formula	space group	case	method	result	lab value
rhombohedral Al₂PSb	R3m	at 2 GPa	r2SCAN	lattice parameter along the a axis 4.074 Å; length of lattice vector c 20.09 Å; ρ 3.564 g/cm3; average distance from each atom to its closest neighbor 2.432 Å; minimum first-shell distance around Sb 2.570 Å; distance from Sb to its farthest first-shell neighbor 2.633 Å	-
orthorhombic Ba₂AgSi₃	Fddd	under uniaxial strain of -1.2% in the [001] direction	PBE	lattice parameter along the a axis 8.662 Å; b-axis length 15.02 Å; length of lattice vector c 19.61 Å; ρ 4.863 g/cm3; average distance from each atom to its closest neighbor 2.772 Å; minimum first-shell distance around Ba 3.371 Å	Ba2AgSi3 (Fddd): a = 8.613, b = 14.927, c = 19.639 Å (on the paper's own axes)
monoclinic Li₂GaAlO₄	C2/m	biaxially strained by +1% in the (001) plane	PBE	lattice parameter along the a axis 9.894 Å; b-axis length 2.914 Å; length of lattice vector c 4.994 Å; ρ 4.094 g/cm3; average distance from each atom to its closest neighbor 1.990 Å; minimum first-shell distance around Al 1.935 Å	-
trigonal Ga₂AlPSb₂	P3m1	-	r2SCAN	lattice parameter along the a axis 4.193 Å; length of lattice vector c 10.31 Å; ρ 4.665 g/cm3; average distance from each atom to its closest neighbor 2.510 Å; minimum first-shell distance around Sb 2.606 Å; distance from Sb to its farthest first-shell neighbor 2.665 Å	-
orthorhombic GdCuO₂	Ibam	-	PBE+U	lattice parameter along the a axis 4.771 Å; b-axis length 19.08 Å; length of lattice vector c 4.970 Å	-
orthorhombic Fe₄Co	Fmmm	biaxially strained by +1% in the (001) plane	PBEsol	lattice parameter along the a axis 2.822 Å; b-axis length 4.004 Å; length of lattice vector c 19.68 Å; ρ 8.429 g/cm3; average distance from each atom to its closest neighbor 2.418 Å; minimum first-shell distance around Co 2.410 Å	-
Ge3Si5	Pm	-	r2SCAN	lattice parameter along the a axis 5.518 Å; b-axis length 3.903 Å; length of lattice vector c 7.801 Å; ρ 3.541 g/cm3; average distance from each atom to its closest neighbor 2.367 Å; cell angle beta (conventional cell) 90.02 °	-
orthorhombic Sn₅ZnO₆	Pmm2	-	PBE+D3(BJ)	lattice parameter along the a axis 3.826 Å; b-axis length 11.61 Å; length of lattice vector c 4.712 Å; ρ 5.987 g/cm3; average distance from each atom to its closest neighbor 2.159 Å	-
WMoSe4	P21/m	-	PBE+D3(BJ)	lattice parameter along the a axis 5.910 Å; b-axis length 3.276 Å; length of lattice vector c 12.57 Å; ρ 8.159 g/cm3; average distance from each atom to its closest neighbor 2.540 Å; cell angle beta (conventional cell) 94.85 °	-
tetragonal Ti₄Ru₅Ni	P4/mmm	biaxially strained by -1.5% in the (110) plane	PBEsol	lattice parameter along the a axis 3.049 Å; length of lattice vector c 14.52 Å; ρ 9.296 g/cm3; average distance from each atom to its closest neighbor 2.555 Å; minimum first-shell distance around Ru 2.507 Å; distance from Ru to its farthest first-shell neighbor 3.049 Å	-
orthorhombic CdGeO₂Cl₂	Pmm2	-	PBE+D3(BJ)	lattice parameter along the a axis 3.310 Å; b-axis length 3.675 Å; length of lattice vector c 8.629 Å; ρ 4.555 g/cm3; average distance from each atom to its closest neighbor 2.136 Å	-
tetragonal PbCdSe₂	P4/mmm	at 1.5 GPa	r2SCAN	lattice parameter along the a axis 4.173 Å; length of lattice vector c 5.895 Å; ρ 7.724 g/cm3; average distance from each atom to its closest neighbor 2.948 Å; average distance from the Se site to its 6 nearest neighbors 2.950 Å	-
cubic Sb	Pm3̄m	-	r2SCAN	lattice parameter along the a axis 3.086 Å; ρ 6.877 g/cm3; average distance from each atom to its closest neighbor 3.086 Å	a = 3.16 Å (diffraction); Sb (hexagonal, R-3m): density = 6.69 g/cm³ (293 K)
monoclinic As₂Sb₂SeTe₅	Pm	biaxially strained by -0.5% in the (001) plane	PBE+D3(BJ)	lattice parameter along the a axis 7.086 Å; b-axis length 4.098 Å; length of lattice vector c 10.01 Å; ρ 6.519 g/cm3; average distance from each atom to its closest neighbor 2.849 Å; minimum first-shell distance around As 2.595 Å	-
orthorhombic TaNbW₂O₈	Cmm2	biaxially strained by -1% in the (010) plane	r2SCAN	lattice parameter along the a axis 6.901 Å; b-axis length 7.012 Å; length of lattice vector c 5.633 Å; ρ 9.377 g/cm3; average distance from each atom to its closest neighbor 1.985 Å; minimum first-shell distance around O 1.910 Å	-
tetragonal W₃MoO₁₂	P4mm	biaxially strained by -0.75% in the (001) plane	PBEsol	lattice parameter along the a axis 5.281 Å; length of lattice vector c 7.932 Å; ρ 6.302 g/cm3; average distance from each atom to its closest neighbor 1.818 Å; minimum first-shell distance around Mo 1.729 Å; distance from Mo to its farthest first-shell neighbor 1.883 Å	-
orthorhombic MgInAlO₄	Imma	under uniaxial strain of +1% in the [001] direction	PBEsol	lattice parameter along the a axis 5.906 Å; b-axis length 6.104 Å; length of lattice vector c 8.701 Å; ρ 4.873 g/cm3; average distance from each atom to its closest neighbor 1.980 Å; minimum first-shell distance around Al 1.927 Å	-
orthorhombic Nb₂AsP	Imm2	biaxially strained by -2.25% in the (001) plane	PBEsol	lattice parameter along the a axis 3.279 Å; b-axis length 3.326 Å; length of lattice vector c 11.72 Å; ρ 7.577 g/cm3; average distance from each atom to its closest neighbor 2.520 Å; minimum first-shell distance around P 2.503 Å	-
delafossite LuAgO₂	-	at 1.5 GPa	r2SCAN	lattice parameter along the a axis 3.392 Å; length of lattice vector c 18.67 Å; ρ 8.430 g/cm3; average distance from each atom to its closest neighbor 2.100 Å; average distance from the Ag site to its 2 nearest neighbors 2.058 Å	LuAgO2 (R-3m) at ambient pressure: a = 3.409, c = 18.588 Å (powder XRD)
tetragonal CdSnO₂	P4/nmm	at 1.5 GPa	r2SCAN	lattice parameter along the a axis 4.090 Å; length of lattice vector c 9.268 Å; ρ 5.638 g/cm3; average distance from each atom to its closest neighbor 2.231 Å; minimum first-shell distance around Sn 2.285 Å; distance from Sn to its farthest first-shell neighbor 2.285 Å	-
trigonal BaSr₂Ti₃O₉	P3̄m1	biaxially strained by +1% in the (0001) plane	PBE	lattice parameter along the a axis 5.677 Å; length of lattice vector c 6.838 Å; ρ 5.222 g/cm3; average distance from each atom to its closest neighbor 2.154 Å; minimum first-shell distance around O 1.993 Å; distance from O to its farthest first-shell neighbor 2.001 Å	-
orthorhombic Pb₄S₃Se	Cmmm	biaxially strained by -3% in the (001) plane	PBE	lattice parameter along the a axis 8.317 Å; b-axis length 11.76 Å; length of lattice vector c 4.387 Å; ρ 7.771 g/cm3; average distance from each atom to its closest neighbor 2.929 Å; minimum first-shell distance around Se 2.984 Å	-
stishovite (SiO₂)	P4₂/mnm	-	PBEsol	lattice parameter along the a axis 4.194 Å; length of lattice vector c 2.683 Å; ρ 4.228 g/cm3; average distance from each atom to its closest neighbor 1.768 Å; minimum first-shell distance around O 1.768 Å; distance from O to its farthest first-shell neighbor 1.814 Å	a = 4.173, c = 2.672 Å (stishovite, quenched from high pressure, X-ray diffraction), density = 4.29 g/cm³ (stishovite (rutile structure), 298 K)
thortveitite-type Mg₂As₂O₇	-	-	PBE	lattice parameter along the a axis 6.647 Å; b-axis length 8.656 Å; length of lattice vector c 4.830 Å; ρ 3.817 g/cm3; average distance from each atom to its closest neighbor 1.768 Å; cell angle beta (conventional cell) 103.6 °	a = 6.567, b = 8.524, c = 4.739 Å (X-ray diffraction, on the paper's own axes), density = 4.004 g/cm³ (thortveitite type, X-ray density)
orthorhombic SnSi₃O₈	Immm	-	PBE	lattice parameter along the a axis 5.688 Å; b-axis length 6.116 Å; length of lattice vector c 6.329 Å; ρ 4.992 g/cm3; average distance from each atom to its closest neighbor 1.813 Å	-
orthorhombic HfTi₂VO₈	Pmmm	-	PBE	lattice parameter along the a axis 3.037 Å; b-axis length 6.588 Å; length of lattice vector c 6.635 Å; ρ 5.668 g/cm3; average distance from each atom to its closest neighbor 1.969 Å	-
orthorhombic WTiO₄	Cmmm	-	PBE	lattice parameter along the a axis 6.681 Å; b-axis length 6.919 Å; length of lattice vector c 2.873 Å; ρ 7.395 g/cm3; average distance from each atom to its closest neighbor 1.990 Å	-
FeNbO3F2	Cmcm	-	PBE+U	lattice parameter along the a axis 3.527 Å; b-axis length 10.27 Å; length of lattice vector c 10.52 Å	-
orthorhombic Ag₆CrO₅	Cmcm	-	PBE+U	lattice parameter along the a axis 11.09 Å; b-axis length 5.599 Å; length of lattice vector c 10.69 Å	-
hexagonal MoNbSe₄	P6̄m2	-	PBE+D3(BJ)	lattice parameter along the a axis 3.349 Å; length of lattice vector c 12.59 Å; ρ 6.850 g/cm3; average distance from each atom to its closest neighbor 2.561 Å; minimum first-shell distance around Se 2.541 Å; distance from Se to its farthest first-shell neighbor 2.580 Å	-
In2SSe2	P3m1	-	PBE+D3(BJ)	lattice parameter along the a axis 3.912 Å; length of lattice vector c 9.242 Å; ρ 5.689 g/cm3; average distance from each atom to its closest neighbor 2.663 Å; minimum first-shell distance around In 2.551 Å; distance from In to its farthest first-shell neighbor 2.934 Å	-
Ga2PAs	Cm	-1.6% uniaxial strain along [001]	PBEsol	lattice parameter along the a axis 14.63 Å; b-axis length 3.924 Å; length of lattice vector c 9.190 Å; ρ 4.813 g/cm3; average distance from each atom to its closest neighbor 2.371 Å; minimum first-shell distance around Ga 2.342 Å	-